Q: What does HSE06 give for Cu2OF2 in Fddd?
A: The computed band gap Eg is 4.12 eV.

Task: estimate the PBEsol result for VRu3 in Pm-3m.
Answer: computed band gap Eg 0.00 eV

Q: What does an optimally tuned hybrid give for Sc3AlO6 in R-3?
A: The computed band gap Eg is 7.25 eV.

Task: estimate the r²SCAN result for YHfONTe in P-3m1.
Answer: computed band gap Eg 0.09 eV

Q: What does HSE06 give for Cu2CdSiS4 in I-42m?
A: The computed band gap Eg is 2.30 eV.
In experiments on Cu2CdSiS4 (wurtz-stannite, Pmn21), the band gap is 2.45 eV (300 K, indirect).

Task: estimate the HSE06 result for WMoSe4 in Pmma.
Answer: computed band gap Eg 1.37 eV
In the lab, Mo0.5W0.5Se2 (monolayer, P63/mmc) shows an optical gap of 1.63 eV (monolayer, 12 K, photoluminescence).

Q: What does HSE06 give for Ca2PbGeTe4 in Cm?
A: The computed band gap Eg is 1.47 eV.

Task: estimate the HSEsol result for wurtzite beryllium telluride.
Answer: computed band gap Eg 2.80 eV
In the lab, BeTe (F-43m) shows a band gap of 2.8 eV.

Task: estimate the HSE06 result for BeGa2ThN4 in P3121.
Answer: computed band gap Eg 2.42 eV

Task: estimate the r²SCAN+U result for MgNiP2O7 in C2.
Answer: computed band gap Eg 3.90 eV

Q: What does r²SCAN give for Ho3MnNi4Sb4 in P-43m (remark: 4f levels left out)?
A: The computed band gap Eg is 0.00 eV.

Q: What does r²SCAN+rVV10 give for InGeTe in R-3m?
A: The computed band gap Eg is 0.00 eV.